Computed values

According to LDA, SrZrO2S in P4/mmm has a V/N of 17.0 A^3/atom.
At the LDA level, Ni3CdO4 in Pm-3m, cubic (+0.5% uniaxial deformation along [111]) (remark: doubtful) shows a largest single-site spin moment (m_max) of 0.000 Bohr magnetons.
According to GLLB-SC, CuPt-ordered In0.5Ga0.5P (-1.5% (0001) biaxial strain) has an average electron effective mass of 0.12 m_0. In the lab, In0.5Ga0.5P (partially ordered, R3m) shows an electron mass of 0.08 m_e (film, from linear shift of interface free-electron to acceptor line in GaAs/In0.5Ga0.5P heterostructure, magneto-photoluminescence).
At the SevenNet-l3i5 (machine-learned potential) level, Ga3P2As in P3m1, trigonal shows a c44 of 31.57 GPa, a Poisson's ratio (Voigt–Reuss–Hill average) of 0.272, a Vickers hardness predicted by an empirical model of 5.432 GPa, a polycrystalline longitudinal sound velocity of 5.098 km/s, a transverse acoustic velocity vT in polycrystalline form of 2.855 km/s and an elastic Debye temperature θD of 339.2 K.
At the PBE+D3(BJ) level, ordered Mo0.5W0.5Se2 in P-3m1, trigonal (-1.2% uniaxial deformation along [11-20]) shows a mean lateral strain ε_lat of 0.210 %.
At the PBE level, Mg2EuSb2 in P-3m1, trigonal (6 GPa) shows a largest single-site spin moment (m_max) of 6.794 Bohr magnetons.
At the PBE level, AlB2-type YB2 shows a lowest ω_opt(Γ) (< 0 if imaginary) of 347.0 1/cm.
At the PBE level, NiFeB2 in Amm2, orthorhombic (-1.2% (001) biaxial strain) shows a calculated band gap Eg of 0.00 eV.
According to rSCAN, ordered Ba0.5Sr0.5HfO3 in P4/mmm, tetragonal has a calculated minimum direct band gap of 4.111 eV.
According to GW (G0W0@PBE), ordered Si0.625Ge0.375 in P-43m, cubic (+1.2% (111) biaxial strain) has a calculated minimum direct band gap of 0.858 eV.
According to PET-MAD-S 1.6+D3(BJ) (machine-learned potential), SiSe2 in Ibam, orthorhombic (in the unit cell of SiS2) (remark: without LO-TO splitting) has a highest optical phonon frequency at Γ of 535 1/cm. In experiments on unstrained SiSe2 (bulk chain structure of edge-sharing tetrahedra, Ibam), the highest zone-centre phonon is 515 cm⁻¹ (Raman).
According to PBEsol, Ni2CuO3 in C2/m, monoclinic has a V/N of 8.9 A^3/atom.
At the optB88-vdW level, ordered PbS0.375Se0.625 in Pm, monoclinic (+1.6% (001) biaxial strain) shows an average electron effective mass of 0.14 m_0.
At the PBEsol level, Al3PAs2 in P3m1, trigonal (4 GPa) (remark: without LO-TO splitting) shows a highest optical phonon frequency at Γ of 450 1/cm.
According to r2SCAN, Cu2AgSb in F-43m, cubic (2 GPa) has a lowest ω_opt(Γ) (< 0 if imaginary) of 42.17 1/cm.
According to PBE, YGa2N3 in Cm (remark: doubtful: it includes the strain energy of another functional's geometry) has a ΔEf of -0.66 eV atom⁻¹.
At the WC level, MnMg in Pm-3m, cubic shows a DOS near EF (about ±0.4 eV) of 0.887 states/eV per atom and a largest single-site spin moment (m_max) of 3.691 Bohr magnetons.
At the TPSS level, B2 AlNi shows a DOS near EF (about ±0.2 eV) of 0.412 states/eV per atom, a ⟨vF⟩ of 7.061 10⁵ m/s, a free-carrier plasma energy averaged over all directions of 7.242 eV and a direction-averaged resistivity scaling figure of merit (ρ0λ) of 7.283 10⁻¹⁶ Ω m².
According to PBE, ordered HgSe0.5Te0.5 in P-4m2, tetragonal (in the unit cell of Cd2SeTe) has a bulk elastic modulus of 42 GPa.
At the SevenNet-0 (machine-learned potential) level, Ru2LaNaO6 in I-42m, tetragonal ((001) in-plane biaxial strain of +1.6%, no out-of-plane cell relaxation) shows an elastic strain energy of 5.816 meV/atom and an average of the two in-plane principal stresses (tension taken as positive) of 4.700 GPa.
According to r2SCAN, ordered Ge0.875Si0.125 in P3m1, trigonal (+3% (0001) biaxial strain) has an elastic strain energy of 21.93 meV/atom and an average of the two in-plane principal stresses (tension taken as positive) of 4.896 GPa.
At the LDA level, Si4CGe3 in Amm2, orthorhombic (under uniaxial strain of +1% in the [010] direction, other dimensions fixed) shows a DOS near EF (about ±0.2 eV) of 0.108 states/eV per atom.
At the PBE level, ScLuSi2O7 in C2, monoclinic (+3.6% (100) biaxial strain) shows an average electron effective mass of 2.69 m_0.
At the PBEsol level, V2BiYO8 in I-4m2, tetragonal ((110) in-plane biaxial strain of +3%, no out-of-plane cell relaxation) shows a ⟨dNN⟩ of 1.840 Å, a shortest V–neighbor distance in the first coordination shell of 1.726 Å and a longest V bond length in the first coordination shell of 1.732 Å.